- TiSrLiH6 (space group F-43m): PBE maximum site-projected spin moment 0.748 μ_B
- chalcopyrite copper indium diselenide, point defect Ti_{In}, 10% Ti doping: r2SCAN maximum site-projected spin moment 0.779 μ_B
- Ni2SbPS6 (space group P31m): HSE06 maximum site-projected spin moment 1.168 μ_B
- Cd2SeTe (space group P3m1), Bi substituting for Te, 1 in 9: HSE06 maximum site-projected spin moment 0.258 μ_B
- RhMnLiO4 (space group Imma): PBEsol maximum site-projected spin moment 2.744 μ_B
- ZrFeBiPbO6 (space group Imm2): BLYP maximum site-projected spin moment 3.568 μ_B
- GeCrTe3 (space group R-3): HSE06 maximum site-projected spin moment 3.397 μ_B [observed: ordered moment 3 μB (layered van der Waals crystal, ferromagnetic, single crystal, for Cr, 10 K, magnetization)]
- InAl3PAs3 (space group Pm), point defect P_{i}⁰, 32 atoms/cell: PBE maximum site-projected spin moment 0.231 μ_B
- MnP2SnS6, 2D sheet: HSE06 maximum site-projected spin moment 4.391 μ_B
- sodium manganese dioxide (NaMnO2) (space group P-1): PBE maximum site-projected spin moment 3.724 μ_B [observed: ordered moment 2.92 μB (for Mn, neutron powder diffraction)]
- ordered Zr0.5Ti0.5O2 (space group P2/c), vanadium dopant on a Zr site, site fraction 1/6: PBEsol (remark: doubtful) maximum site-projected spin moment 0.649 μ_B
- Ge6Si6SeN15 (space group R3): PBEsol (remark: doubtful) maximum site-projected spin moment 0.031 μ_B